| Crystal | Space group | Case | experimental value | Functional | Remark | Result |
|---|---|---|---|---|---|---|
| rhombohedral ordered K0.5Li0.5TaO3 | R3, #146 | - | - | LDA | doubtful: the cell is unstable against strain in DFT | polycrystalline shear modulus in the Voigt-Reuss-Hill approximation 61.42 GPa; E_Hill 154.4 GPa; ν (Hill average) 0.257; aggregate compressional wave velocity V_P 5.138 km s⁻¹; polycrystalline shear wave velocity 2.939 km s⁻¹; θ_D^el 427.4 K |
| monoclinic ordered Nb0.6Ta0.4N | Cm, #8 | - | - | rSCAN | doubtful: it includes the strain energy of another functional's geometry | formation energy from the elements -1.32 eV per atom |
| monoclinic tin(II) chloride | C2/m, #12 | isolated sheet, 2 layers thick | bulk SnCl2 (Pnma): band gap = 3.9 eV (300 K, diffuse reflectance) | HSE12 | - | calculated smallest valence-to-conduction band gap at the same k-point 3.762 eV |
| orthorhombic ordered Sc2Te0.75Se0.25 | Amm2, #38 | - | - | r2SCAN | - | avg. distance from Se to its 9 NNs 2.926 Å |